Crystal  Space group  Case  Functional  Remark  Calculated band gap [eV]  experimental value
Mo2NbSe8W  Pmm2, No. 25  -  r2SCAN+D3(BJ)  -  0.00  -
Ba2O6TaY  C2/m, No. 12  -  r²SCAN  -  4.09  Ba2O6TaY (Fm-3m): band gap 4.6 eV (powder, diffuse reflectance)
BaSrZnAsSb  Pm  -  LDA  -  0.16  -
AlMoTi2  Ama2, No. 40  -  r²SCAN  -  0.00  -
PtRu3  Pm-3m  on the lattice of PtCu3  TPSS  -  0.00  -
cassiterite (O2Sn)  -  [001], [110] shear strain component = +3.6%  HSE06  -  2.91  unstrained O2Sn (tetragonal, P42/mnm): band gap 3.6 eV
C3GeSi  R-3m, No. 166  -  r2SCAN-L  -  0.28  -
TiIrPt  P63/mmc  -  OFR2  -  0.00  -
FeGa2Ni5  I4/mmm, No. 139  -  HSEsol  doubtful: it relaxed to a cell whose proportions differ from the given one's by over 8%  0.00  -
SrCuIrGe2  I-4m2  -  r²SCAN  -  0.00  -
AlBiO6Sr2  I4/m, No. 87  -  HSE06  -  2.40  -
Pt3Ni2Au  P4/mmm  -  GGA-PBEsol  -  0.00  -
GaBrCl2  P1  -  HSE06+D3  -  4.47  -
BaFScSi  P4/nmm, No. 129  under biaxial strain of +1.5% in the (100) plane  LDA  -  0.41  -
O2Si  C2, No. 5  -  DD-r2SCANH  doubtful: the differences between the cells may be largely numerical noise or rounding  11.07  O2Si (phase not stated): band gap 9.0 eV (indirect)
LaO4V  Pban, No. 50  -  r²SCAN  -  2.88  LaO4V (P21/c): optical gap 3.4 eV (roughly, from a Tauc plot that assumes an indirect gap, at room temperature, by diffuse reflectance, on a polycrystal)
Ba2HfSe4  I4/mmm  +1% biaxial strain in the (001) plane  DD-RSH-CAM  -  1.37  -
CuAu-type CuInSe2  -  (001) plane strained biaxially by +3%, remaining dimensions unchanged  B3LYP  doubtful: the run may have ended in a false, metastable or unconverged electronic or spin state  0.00  unstrained CuInSe2 (chalcopyrite, I-42d): band gap 1.04 eV
Na6H4IBr  C2/m  -  HSE06  -  3.67  -
Ni2RuW  I-4m2, No. 119  -  HISS  -  0.00  -
As2BeGe  I-42d, No. 122  -  r²SCAN  -  0.92  -
Y2AgCu3  P4mm  -  HSE06  -  0.00  -
CO  P213, No. 198  -  r2SCAN+rVV10  -  6.34  -
Cd5Se6Sr  C2/m, No. 12  -  N12-SX  -  1.22  -